Formula  Symmetry  experimental value  Theory  Volume [Å³ per atom]
CoNi₃O₄  R3̄m, #166  -  r²SCAN  9.1
S₃TeZn₄  I4̄2m, #121  -  HSEsol  21.2
Cs₂S₆SiTi  P1̄, #2  -  r2SCAN+rVV10  29.2
GdIn₂Li₄Lu  P4/mmm, #123  -  r²SCAN  19.8
Co₂Fe₄IrPd  P4/mmm, #123  -  r²SCAN  12.7
Na₃NpO₄  Fmmm, #69  volume = 13.41 Å³/atom (298 K, diffraction)  r²SCAN  13.2
Cl₉Cs₃W₂  R3m, #160  Cl9Cs3W2 (P63/mmc): volume = 28.83 Å³/atom (diffraction)  r2SCAN+U  30.6
NbO₆RhSr₂  P2₁/c, #14  -  GGA-PBE  12.8